## (001) intermetallic Co2Pt2Ni5 surface (C2/m), 10.8 Å film
r²SCAN results
mean distance to the nearest neighbour: 2.450 Å
distance between the film's outermost nuclei: 9.020 Å
shortest distance between two atoms: 2.408 Å

## intermetallic Y4RuCu2Zn (R-3m), Cd-for-Cu substitution (Cd_{Cu}), 1 in 8
mBEEF results
density of states within about 0.4 eV of the Fermi level: 0.632 states/eV per atom

## lanthanum chromium aluminum germanide La3CrAl3Ge2 (P-62m), (10-10)-oriented surface, 18.6 Å film
r2SCAN+rVV10 results
density of states within about 0.2 eV of the Fermi level: 0.326 states/eV per atom
spin polarisation near the Fermi level: -14.00 %
largest spin moment on one atom: 3.565 μB

## yttrium oxide Y2O3, (001)-oriented film, about 13 Å thick, with Lu for the outermost Y
HSE results
calculated smallest direct gap: 4.164 eV

## tantalum sulfide Ta2S, P-for-S substitution (P_{S}) in a sheet, 1 in 8
HSE results
remark: doubtful
work function: 3.96 eV

## ordered Sc0.2In0.4Al0.4N (Cm), neutral vacant Al site (Va_{Al}) (site 2 of 2), 30-atom cell
LDA results
remark: doubtful
net spin moment of the cell: 0.000 μB
largest spin moment on one atom: 0.000 μB

## intermetallic Mg3La3PdAu2 (P31m), neutral La on the Mg site (La_{Mg}), 54-atom cell, from the pure elements
r²SCAN results
defect formation energy: 0.56 eV

## K2Po (Fm-3m), (111) surface, 14.3 Å film
GGA-PBEsol results
surface energy: 0.14 J/m2

## CoTeBr (C2/m), atomically thin sheet, 2 layers
N12-SX results
electron affinity: 3.84 eV

## intermetallic RhZn2Ga (P63/mmc)
r2SCAN+D3(BJ) results
density of states within about 0.2 eV of the Fermi level: 0.431 states/eV per atom

## intermetallic RuAl2 (I4/mmm), Ag-for-Al substitution (Ag_{Al}), 1 in 18
SevenNet-0 (machine-learned potential) results
substitution energy: 1.74 eV

## hafnium sulfide Hf2S3, (010)-oriented film, about 11 Å thick, with Se for the outermost S
vdW-DF3-opt2 results
work function: 4.33 eV

## Mn2AlO6 (P-31m)
HSE results
remark: doubtful: it includes the strain energy of another functional's geometry
energy of formation: -1.76 eV/atom

## intermetallic Y4Pd2Ag (R-3m)
GGA-PBEsol results
density of states within about 0.4 eV of the Fermi level: 0.872 states/eV per atom

## beta-MnO2 (P42/mnm), Al-for-Mn substitution (Al_{Mn}), 1 in 8
GGA-PBEsol results
density of states within about 0.4 eV of the Fermi level: 0.290 states/eV per atom
spin polarisation near the Fermi level: 9.22 %
net spin moment of the cell: 2.572 μB
largest spin moment on one atom: 2.120 μB

## wurtzite-derived Zn2PN3, Sn-for-P substitution (Sn_{P}), 1 in 6
GAM results
remark: doubtful: it includes the strain energy of another functional's geometry
substitution energy: 4.89 eV

## (101) intermetallic Mg5LaAg4 surface (P4/mmm), 9.7 Å film
LDA results
calculated band gap: 0.00 eV

## copper manganese selenide Cu4MnSe4 (I-42m), (001)-oriented surface, 22.2 Å film
HSE results
calculated band gap: 0.00 eV

## Co4Pd (R-3m)
GGA-PBEsol results
lowest optical phonon at the zone centre (negative if imaginary): 80.50 cm⁻¹

## ordered In0.75Al0.25P0.625As0.375 (P1), neutral vacant P site (Va_{P}) (site 3 of 5), 32-atom cell, from the pure elements
r2SCAN+D4 results
remark: doubtful: it includes the strain energy of another functional's geometry
defect formation energy: 2.85 eV

## lithium tantalum oxide Li3TaO4 (C2/m), neutral vacant Ta site (Va_{Ta}), 48-atom cell
GGA-PBEsol results
calculated widest gap near the Fermi level: 2.277 eV
calculated gap between filled and empty levels: 0.000 eV
experimental value: undoped Li3TaO4 (alloy, Fm-3m): band gap = 4.65 eV

## InGaS2 (C2/c), (001) surface, 11.9 Å film
HISS results
remark: doubtful: it includes the strain energy of another functional's geometry
surface energy: 0.45 J/m2

## PdIn (Pm-3m), Si substituting for In, 1 in 16
GGA-PBEsol results
density of states within about 0.4 eV of the Fermi level: 0.349 states/eV per atom

## (100) Co2SrGeN surface (Cmcm), 3.9 Å film
GGA-PBEsol results
density of states within about 0.2 eV of the Fermi level: 0.931 states/eV per atom

## (101) intermetallic Rh5Al surface (P4/mmm), 10.6 Å film
r²SCAN results
mean distance to the nearest neighbour: 2.556 Å
distance between the film's outermost nuclei: 9.672 Å
shortest distance between two atoms: 2.462 Å

## Pt2Au, (0001) film, about 14 Å thick ({111} on the underlying cubic axes), with Ni for the outermost Pt
LDA results
density of states within about 0.2 eV of the Fermi level: 2.290 states/eV per atom
largest spin moment on one atom: 0.000 μB
spin polarisation near the Fermi level: -58.70 %

## (110) intermetallic Ag3CuAl3 surface (I4mm), 6.3 Å film
GGA-PBEsol results
remark: doubtful
density of states within about 0.2 eV of the Fermi level: 0.309 states/eV per atom

## (0001) intermetallic TaRh3 surface (P63/mmc), 8.8 Å film
HISS results
density of states within about 0.2 eV of the Fermi level: 0.913 states/eV per atom

## Pt5GaP (P4/mmm), neutral Pt interstitial, 28-atom cell
r²SCAN results
density of states within about 0.4 eV of the Fermi level: 0.316 states/eV per atom

## chalcopyrite CdGeP2 (I-42d), Pd-for-Ge substitution (Pd_{Ge}), 10% Pd
r²SCAN results
lattice constant a: 5.699 Å
lattice constant c: 11.04 Å
mean distance from the doped site to its 4 nearest neighbours: 2.328 Å
change in volume per atom: -0.190 %

## Al3Co3Nb2TaLi3 (Cc)
HSE results
remark: doubtful: the cell isn't fully relaxed
energy of formation: -0.07 eV/atom

## GeBi4S7 (Cm)
r2SCAN+rVV10 results
lattice constant a: 13.04 Å
lattice constant b: 3.953 Å
lattice constant c: 11.93 Å